GGA-PBE predicts that NaNbO3 (sodium niobate) (Amm2) has a volume of 12.8 Å³ per atom. Experiment gives NaNbO3 (Pbcm) a volume of 11.92 Å³/atom (diffraction).